Simulation summary

* monoclinic titanium tritelluride (TiTe3) (P21/m): r2SCAN+D3(BJ) lowest optical phonon at the zone centre (negative if imaginary) 34.01 cm⁻¹
* Na2SrSnS4 (I-42m): DFT (PBEsol) (remark: doubtful: the cell is unstable against strain in DFT) elastic constant C11 66.81 GPa, elastic constant C12 12.44 GPa, elastic constant C13 17.90 GPa, elastic constant C33 83.15 GPa, elastic constant C44 5.90 GPa
* Zr4GeSi (I422), -4.5% biaxial strain in the (100) plane: hybrid DFT (HSE06) volume 18.4 Å³ per atom
* tetragonal Ag2CdGeTe4 (I-42m): PET-MAD-S 1.6+D3(BJ) (machine-learned potential) energy of formation -0.18 eV per atom
* rhombohedral francium potassium iodide (FrKI2) (R-3m): hybrid DFT (HSE06) (remark: without LO-TO splitting) top optical phonon 97 cm⁻¹
* orthorhombic nickel bismuth telluride (NiBiTe) (Pmn21): DFT (PBEsol) elastic Debye temperature 228.1 K
* tetragonal magnesium tantalum nitride (MgTaN2) (I41/amd): PET-OMat-S (machine-learned potential) volume 10.3 Å³ per atom
* HfZr3Pt2 (P4mm): r2SCAN+rVV10 density of states within about 0.2 eV of the Fermi level 0.481 states/eV per atom
* hexagonal intermetallic LaPd3Au2 (P6/mmm): MACE-MPA-0 (machine-learned potential) highest zone-centre vibration of the computed cell 216.6 cm⁻¹
* tetragonal intermetallic CaY2Cu (P4/mmm): SevenNet-0 (machine-learned potential) volume 28.4 Å³ per atom
* hexagonal magnesium platinum gallium germanide (Mg3PtGa3Ge2) (P-62m): DFT (r2SCAN) lattice constant a 6.753 Å, lattice constant c 4.011 Å, density 6.524 g/cm³, mean distance to the nearest neighbour 2.631 Å
* L12 FePt3, uniaxial strain ε = -1.5% along [110]: DFT (r2SCAN) (remark: not the ground state) net moment 1.18 μB per atom [observed: unstrained Fe0.25Pt0.75 (alloy, Fm-3m): saturation moment per atom = 0.94 μB (4.2 K, magnetization)]
* Au2HgGeTe4 (I-42m): DFT (PBEsol) volume 31.0 Å³ per atom
* tetragonal manganese mercury selenide (MnHg3Se4) (P-42m): DFT (PBEsol) net moment 0.00 μB per atom
* davemaoite (calcium metasilicate) (Pm-3m), uniaxial strain ε = +1% along [001]: DFT (LDA) volume 8.9 Å³ per atom [observed: unstrained CaSiO3 (P-1): volume = 12.56 Å³/atom (diffraction)]
* NiS (F-43m): DFT (PBEsol) volume 15.3 Å³ per atom [observed: NiS (R3m): volume = 14.02 Å³/atom (diffraction)]
* CaSnF6 (Fm-3m): LAK calculated band gap 6.51 eV
* rhombohedral magnesium lutetium hafnium oxide (MgLu2HfO6) (R-3): hybrid DFT (HSE06) mean electron mass 0.45 electron masses
* MgTaIr2 (Fm-3m): PET-OMAD-S (machine-learned potential) volume 15.3 Å³ per atom
* CsNaS (P63/mmc): DFT (LDA) mean electron mass 0.28 electron masses
* tetragonal intermetallic Ti8Mo2NiPt (I4/mmm): r2SCAN+rVV10 energy of formation -0.27 eV per atom
* hexagonal tin lead silicide (Sn2PbSi) (P-6m2), uniaxial strain ε = -3% along [0001]: DFT (r2SCAN) lowest optical phonon at the zone centre (negative if imaginary) 17.19 cm⁻¹
* hexagonal intermetallic MgRh5 (P-62m): DFT (r2SCAN) resistivity at 300 K 30.6 μΩ cm
* D022 VPt3 (I4/mmm): LDA+SOC net moment 0.07 μB per atom [observed: saturation moment per atom = 0.025 μB (4.2 K, high-field magnetization to 150 kOe)]
* rock-salt barium monoxide: DFT (r2SCAN) highest zone-centre vibration of the computed cell 189.1 cm⁻¹
* hexagonal intermetallic LaNiAl (P-62m): DFT (r2SCAN) density of states within about 0.2 eV of the Fermi level 0.723 states/eV per atom
* CoPt4 (I4/m): MACE-MPA-0 (machine-learned potential) energy of formation -0.04 eV per atom
* monoclinic Ga2TeSSe (Cc): DFT (PBEsol) energy of formation -0.48 eV per atom
* orthorhombic Cs2TlPO4 (Imm2): DFT (r2SCAN) (remark: without LO-TO splitting) top optical phonon 1020 cm⁻¹
* tetragonal barium lanthanum rhodium germanide (BaLaRh2Ge2) (P4mm): DFT (PBEsol) (remark: without LO-TO splitting) top optical phonon 235 cm⁻¹
* tetragonal intermetallic Ca4La4IrRu (I4/mmm), (001)-plane biaxial strain: -1%: DFT (r2SCAN) lowest optical phonon at the zone centre (negative if imaginary) -43.34 cm⁻¹
* tetragonal silver mercury gallium telluride (AgHg2GaTe4) (I-42m), (001)-plane biaxial strain: +2.4%: BEEF-vdW (remark: without LO-TO splitting) top optical phonon 170 cm⁻¹